{"compound": "TiNbAlC", "space_group": "P-3m1", "system": "P-3m1 order with 17% unlike pairs", "method": "r²SCAN", "volume per atom [A^3/atom]": 14.2}
{"compound": "Sn3SiGe4", "space_group": "P-43m", "system": "+2.4% biaxial strain in the (001) plane, other dimensions held", "method": "optB88-vdW", "D(E) averaged from about 0.2 eV below to about 0.2 eV above E_F [states/eV per atom]": 0.031}
{"compound": "SnSi5C4Ge2", "space_group": "P3m1", "system": "+3% biaxial strain in the (10-10) plane", "method": "GFN1-xTB (tight binding)", "volume per atom [A^3/atom]": 15.6}
{"compound": "Cd2SSe", "system": "2D sheet", "method": "GGA-PBEsol", "remark": "doubtful", "conduction band minimum below the vacuum level [eV]": 4.74}
{"compound": "Mg5ZnO6", "space_group": "C2/m", "system": "-2% biaxial strain in the (001) plane", "method": "rigid-ion Morse (force field)", "strain energy [meV atom⁻¹]": 8.562, "mean biaxial stress (tension positive) [GPa]": -7.476}
{"compound": "merenskyite (palladium ditelluride)", "method": "MACE-MPA-0 (machine-learned potential)", "volume per atom [A^3/atom]": 25.4, "observed": "volume 23.90 Å³/atom (113 K, diffraction)"}
{"compound": "Sr2HfRuO6", "space_group": "I4/m", "method": "GGA-PBE", "heat of formation [eV atom⁻¹]": -2.62}
{"compound": "Y4AgHg2Cd", "space_group": "R-3m", "method": "GGA-PBEsol", "D(E) averaged from about 0.2 eV below to about 0.2 eV above E_F [states/eV per atom]": 0.925, "G_Hill [GPa]": 29.78, "E_Hill [GPa]": 78.54, "elastic stiffness coefficient c11 [GPa]": 118.9, "elastic stiffness coefficient c12 [GPa]": 53.52, "elastic stiffness coefficient c13 [GPa]": 43.92}
{"compound": "RuV3O8", "space_group": "Cmmm", "system": "-0.5% uniaxial strain along [001]", "method": "PET-OMat-S (machine-learned potential)", "remark": "doubtful: it relaxed to a cell whose proportions differ from the given one's by over 8%", "volume per atom [A^3/atom]": 10.4}
{"compound": "FePtPdNi", "space_group": "Pmmm", "system": "+2% uniaxial strain along [001]", "method": "GGA-PBE", "volume per atom [A^3/atom]": 13.8}
{"compound": "Sc2Ru3Co3C2", "space_group": "P-4m2", "method": "PET-OMat-S (machine-learned potential)", "elastic stiffness coefficient c44 [GPa]": 92.75, "Voigt-Reuss-Hill Poisson ratio ν_VRH": 0.274, "speed of sound (longitudinal, polycrystalline) [km/s]": 6.715, "v_t (polycrystal) [km/s]": 3.745, "Debye temperature from elastic constants [K]": 536.3}
{"compound": "Fe2Nb2O7", "space_group": "Ima2", "method": "r²SCAN", "maximum site-projected spin moment [μ_B]": 3.610}
{"compound": "ZrTiO4 (zirconium titanate)", "space_group": "Cmmm", "system": "-1% biaxial strain in the (001) plane", "method": "HSE", "theoretical band gap [eV]": 3.62, "observed": "unstrained ZrTiO4 (alloy, Pbcn): band gap 3.65 eV (diffuse reflectance at room temperature)"}
{"compound": "GeGa2Te4", "space_group": "I-4m2", "method": "GGA-PBE", "D(E) averaged from about 0.2 eV below to about 0.2 eV above E_F [states/eV per atom]": 0.580}
{"compound": "Co2NiSi6", "space_group": "Immm", "method": "GGA-PBE", "D(E) averaged from about 0.2 eV below to about 0.2 eV above E_F [states/eV per atom]": 0.244}
{"compound": "Al3B5N8", "space_group": "Imm2", "system": "at 1.5 GPa", "method": "PBE+D3(BJ)", "hole effective mass (harmonic mean over directions) [m₀]": 1.469}
{"compound": "CuMnO2", "space_group": "P-1", "method": "MACE-MPA-0 (machine-learned potential)", "volume per atom [A^3/atom]": 12.3, "observed": "CuMnO2 (C2/m): volume 11.38 Å³/atom (diffraction)"}
{"compound": "CdSnS2", "space_group": "P4mm", "system": "at 1 GPa", "method": "DFT-LDA", "volume per atom [A^3/atom]": 21.5}
{"compound": "CdZnSe2", "space_group": "Pmc21", "method": "PBE+D3", "heat of formation [eV atom⁻¹]": -0.59}
{"compound": "zinc blende aluminium antimonide", "method": "GW (G0W0@PBE)", "theoretical minimum direct energy gap [eV]": 2.245, "observed": "smallest direct gap 2.32 eV (zincblende, 77 K, optical)"}
{"compound": "MnFe6Co", "space_group": "P4/mmm", "system": "-1.5% biaxial strain in the (001) plane", "method": "GGA-PBE", "out-of-plane strain normal to (001) [%]": 1.735}
{"compound": "Nb3WO8", "space_group": "Immm", "method": "PET-OMat-S (machine-learned potential)", "G_Hill [GPa]": 89.26, "E_Hill [GPa]": 235.8, "Voigt-Reuss-Hill Poisson ratio ν_VRH": 0.321, "speed of sound (longitudinal, polycrystalline) [km/s]": 7.155, "v_t (polycrystal) [km/s]": 3.674, "Debye temperature from elastic constants [K]": 529.9}
{"compound": "NaBaZrTaO6", "space_group": "F-43m", "method": "SevenNet-l3i5 (machine-learned potential)", "lowest ω_opt(Γ) (< 0 if imaginary) [cm-1]": -27.04}
{"compound": "NbOS", "space_group": "Cmmm", "system": "at 3 GPa", "method": "GGA-PBE", "D(E) averaged from about 0.2 eV below to about 0.2 eV above E_F [states/eV per atom]": 0.523}
{"compound": "KTl2Bi", "space_group": "Fm-3m", "method": "GGA-PBE", "lowest ω_opt(Γ) (< 0 if imaginary) [cm-1]": 54.21}
{"compound": "In2Al3As5", "space_group": "C2", "system": "-1.5% biaxial strain in the (001) plane, other dimensions held", "method": "GGA-PBEsol", "mean NN distance [Å]": 2.467, "shortest As–neighbor distance in the first coordination shell [Å]": 2.431, "distance from As to its farthest first-shell neighbor [Å]": 2.612}
{"compound": "MnCuZnAl", "space_group": "P4mm", "system": "at 8 GPa", "method": "GGA-PBE", "D(E) averaged from about 0.2 eV below to about 0.2 eV above E_F [states/eV per atom]": 0.428, "average band velocity magnitude at E_F [10⁵ m/s]": 4.386, "near-E_F spin polarization [%]": -27.06, "maximum site-projected spin moment [μ_B]": 2.353}
{"compound": "Cd2MgSe3", "space_group": "P3m1", "system": "+4.5% uniaxial strain along [1-100]", "method": "GGA-PBE", "volume per atom [A^3/atom]": 28.9}
{"compound": "InAlN2", "space_group": "R-3m", "system": "on the lattice of ScAlN2", "method": "GGA-PBE", "lowest ω_opt(Γ) (< 0 if imaginary) [cm-1]": 209.8, "direction-averaged optical dielectric constant": 6.914}
{"compound": "Zn3SSe2", "space_group": "P3m1", "system": "-0.5% uniaxial strain along [1-100]", "method": "GLLB-SC", "effective mass of electrons [m₀]": 0.15}
{"compound": "Cd2SeTe", "space_group": "P3m1", "system": "+1.6% biaxial strain in the (0001) plane", "method": "PBE+D3(BJ)", "strain energy [meV atom⁻¹]": 3.502, "mean biaxial stress (tension positive) [GPa]": 1.096}
{"compound": "NaAlSi", "space_group": "P4/nmm", "method": "GGA-PBEsol", "volume per atom [A^3/atom]": 20.5, "observed": "volume 21.03 Å³/atom (diffraction)"}